DFT results

Q: What does PET-MAD-S 1.6 (machine-learned potential) give for LaGe2Al2 (space group I4/mmm)?
A: The average volume per atom is 20 Å³/atom.
When LaGe2Al2 (P-3m1) is measured, the volume is 22.43 Å³/atom (diffraction).

Task: estimate the PET-OMAD-S (machine-learned potential) result for CdHg3Se3Te (space group Cm).
Answer: average volume per atom 30 Å³/atom

Task: estimate the r2SCAN result for GaAlB2N4 (space group R3m) (+1% biaxial strain in the (0001) plane).
Answer: average volume per atom 9 Å³/atom

Task: estimate the LDA result for Pd3Zn (space group I4/mmm).
Answer: average volume per atom 14 Å³/atom

Task: estimate the HSE06 result for TiVRhPt (space group Pmmm).
Answer: average volume per atom 14 Å³/atom

Task: estimate the MACE-MPA-0 (machine-learned potential) result for TaNiSi (space group F-43m) (-1% biaxial strain in the (001) plane).
Answer: average volume per atom 15 Å³/atom

Q: What does PET-OMat-S (machine-learned potential) give for PbSi3 (space group C2/m)?
A: The average volume per atom is 25 Å³/atom.

Q: What does PET-MAD-S 1.6 (machine-learned potential) give for BeCdGeTe4 (space group I-4)?
A: The average volume per atom is 31 Å³/atom.

Task: estimate the PBEsol result for Cu2Sb-type MnAlGe (-2% uniaxial strain along [001]).
Answer: average volume per atom 14 Å³/atom
Experiment gives unstrained MnAlGe (P4/nmm) a volume of 15.15 Å³/atom (diffraction).

Q: What does LDA give for AgAuIn4 (space group P4/mmm)?
A: The average volume per atom is 22 Å³/atom.

Task: estimate the PET-MAD-S 1.6+D3(BJ) (machine-learned potential) result for AgCNS (space group C2/c) (at 16 GPa).
Answer: average volume per atom 13 Å³/atom
In experiments on AgCNS (C2/c) at ambient pressure, the volume is 17.71 Å³/atom (diffraction).

Task: estimate the HSE06 result for Li2CaOTe (space group P4/mmm).
Answer: average volume per atom 17 Å³/atom